Calculated properties

| formula | symmetry | method | volume per atom [A^3/atom] | experiment |
|---|---|---|---|---|
| B8 magnesium oxide | - | DFT-r2SCAN | 9.4 | MgO (Fm-3m): volume 9.35 Å³/atom (300 K, diffraction) |
| Sr4CoAu | P4/mmm | r2SCAN+rVV10 | 36.7 | - |